First-principles data

PBEsol run on PdFe (Pm-3m) (remark: not the ground state) finished: volume = 13.5 Å³ per atom
LDA run on alpha-quartz SiO2 (P3221), -1% biaxial strain in the (0001) plane finished: mean electron effective mass = 0.49 electron masses [lab value: SiO2 (amorphous): electron mass = 0.5 m_e (film, tunnelling effective mass, thermally grown thin oxide, Fowler-Nordheim tunnelling)]
PBE run on LiCuS (P63/mmc) finished: hole mass (harmonic mean over directions) = 0.286 m_e
r2SCAN run on Ni3TeO6 (R3) (remark: not the ground state) finished: net magnetic moment = 0.60 μB per atom
PET-MAD-S 1.6 (machine-learned potential) run on PbF2 (P42/mnm) finished: formation energy = -2.51 eV per atom [lab value: PbF2 (phase not stated): formation enthalpy = -158.5 kcal/mol, or -2.291 eV/atom (single crystal, 298 K)]
PBE run on PbSnO3 (Amm2), +2.25% biaxial strain in the (010) plane finished: volume = 14.7 Å³ per atom [lab value: unstrained PbSnO3 (Fd-3m): volume = 15.39 Å³/atom (diffraction)]
LDA run on In4Se3S (P3m1) finished: mean electron effective mass = 0.06 electron masses
AM05 run on TiC (Fm-3m), on the lattice of HfC finished: density of states within about 0.2 eV of the Fermi level = 0.179 states/eV per atom, mean Fermi velocity = 5.247 10⁵ m/s, shear modulus (Hill average) = 99.78 GPa, Young's modulus (Hill average) = 224.9 GPa, elastic constant C11 = 186.6 GPa, elastic constant C12 = 57.55 GPa [lab value: unstrained TiC (cubic, Fm-3m): shear modulus = 182 GPa (polycrystal, 293 K, isotropic average from single-crystal data); unstrained TiC (fcc, Fm-3m): Young's modulus = 470 GPa]
MACE-MPA-0 (machine-learned potential) run on InSbO4 (P-4m2) finished: formation energy = -1.46 eV per atom
PBE+U run on KCoGeO4 (Pna21) finished: net magnetic moment = 0.00 μB per atom
PBEsol run on LiNbO3-type LiTaO3, +1.2% biaxial strain in the (11-20) plane finished: hole mass (harmonic mean over directions) = 1.918 m_e, energy relative to the unstrained cell = 2.462 meV/atom, mean in-plane stress, positive in tension = 3.453 GPa
r2SCAN run on CoCl2, sheet finished: net magnetic moment = 1.00 μB per atom
WC run on W2Ir3Co3 (Amm2) finished: net magnetic moment = 0.12 μB per atom
PBE run on cubic Ba2BiTaO6 (Fm-3m) finished: formation energy = -2.50 eV per atom
PBE run on Rb2MoO4 (C2/m) (remark: doubtful) finished: mean electron effective mass = 2.21 electron masses
PBE run on TiReS2Te2 (P-6m2), on the lattice of TaReS2Te2 finished: density of states within about 0.2 eV of the Fermi level = 0.943 states/eV per atom
vdW-DF-cx run on tetragonal LaOBiS2, +1.5% uniaxial strain along [110] (remark: without LO-TO splitting) finished: highest zone-center phonon frequency = 491 cm⁻¹
PBE+D3(BJ) run on anti-K2NiF4-type Ca4Bi2O, -3% uniaxial strain along [001] finished: theoretical smallest direct gap = 1.035 eV
PBEsol run on InAlAs2 (Amm2) finished: density of states within about 0.2 eV of the Fermi level = 0.514 states/eV per atom, mean Fermi velocity = 6.450 10⁵ m/s
PBE+D3(BJ) run on CdCl2 (R-3m), -1% biaxial strain in the (0001) plane finished: theoretical smallest direct gap = 3.672 eV [lab value: unstrained CdCl2 (R-3m): band gap = 6.4 eV (single crystal, near-normal-incidence reflectance)]
LDA run on Cd2SeTe (R-3m) finished: density of states within about 0.2 eV of the Fermi level = 0.335 states/eV per atom, mean Fermi velocity = 4.892 10⁵ m/s
PBEsol run on Fe2Co3Pt3 (P-4m2), +1.2% uniaxial strain along [001] finished: density of states within about 0.2 eV of the Fermi level = 0.841 states/eV per atom, spin polarisation near the Fermi level = -55.91 %, largest spin moment on one atom = 3.020 μB
PBEsol run on In2AsSb (P-4m2), +3% biaxial strain in the (001) plane, other dimensions held finished: mean distance to the nearest neighbour = 2.759 Å, shortest distance from Sb to its first shell of neighbours = 2.847 Å, longest distance from Sb to its first shell of neighbours = 2.847 Å
r2SCAN run on cubic Cs3AlF6 (Fm-3m), +2% uniaxial strain along [111], other dimensions held finished: static dielectric constant = 10.2
revPBE+D3(BJ) run on Sr5Bi3 (P63/mcm) (remark: doubtful: it includes the strain energy of another functional's geometry) finished: formation energy = -0.91 eV per atom
PBEsol run on NiAg (R-3m), +1.5% uniaxial strain along [0001], other dimensions held (remark: doubtful) finished: density of states within about 0.2 eV of the Fermi level = 1.034 states/eV per atom
rVV10 run on GeSe (P63/mmc) finished: bulk modulus = 54 GPa [lab value: GeSe (Pnma): bulk modulus = 37.9 GPa]
PBEsol run on LiAg2Al (Fm-3m), on the lattice of LiAg2In finished: density of states within about 0.2 eV of the Fermi level = 0.294 states/eV per atom, mean Fermi velocity = 11.64 10⁵ m/s, Drude plasma energy (mean over directions) = 7.912 eV, resistivity times mean free path, ρλ (mean over directions) = 9.386 10⁻¹⁶ Ω m²
LDA run on Cu2InScO4 (P2/m) finished: elastic Debye temperature = 381.1 K
PBE run on Mg4I5Br3, nanosheet finished: electron affinity = 2.78 eV
LDA run on ZnSnN2 (R3m) (remark: doubtful: it includes the strain energy of another functional's geometry) finished: formation energy = -0.12 eV per atom
rigid-ion Morse (force field) run on GeSi3O8 (Immm), +1.5% biaxial strain in the (001) plane finished: energy relative to the unstrained cell = 7.755 meV/atom, mean in-plane stress, positive in tension = 9.393 GPa